compound  space group  method  volume per atom [Å³ per atom]  experimental value
triclinic Hf6O11F2  No. 2  r²SCAN  11.5  -
triclinic Ba32Ga12O  No. 1  r2SCAN+rVV10  41.3  -
tetragonal Hf2TaSi2  No. 127  PBEsol  16.8  -
trigonal MnRuRh2GaSi  No. 156  r²SCAN  13.2  -
orthorhombic CaNi2O4  No. 70  HSE06  10.8  -
monoclinic ZnMoO4  -  r2SCAN+rVV10  10.8  ZnMoO4 (P-1): volume 14.27 Å³/atom (diffraction)
CaMgHf2O6  Pmc21  r²SCAN  12.0  -
monoclinic Bi2O3  No. 11  r2SCAN+rVV10  18.7  Bi2O3 (P-421c): volume 16.88 Å³/atom (diffraction)
HfZr3Sn4O12  P1  r²SCAN  13.9  -
hexagonal Hf2Mo3N6  No. 193  r²SCAN  11.1  -
tetragonal Ba2PtGaO2  No. 129  r²SCAN  20.1  -
Sr3GeI2  C2/m  r²SCAN  38.9  -
cubic BiTaO3  No. 227  r²SCAN  15.0  -
tetragonal Zr2O2SeS  No. 99  r2SCAN+rVV10  14.3  -
triclinic La4CuAl3O12  No. 2  r²SCAN  11.1  -
orthorhombic BiZn2O2(PO4)  No. 62  r²SCAN  12.3  -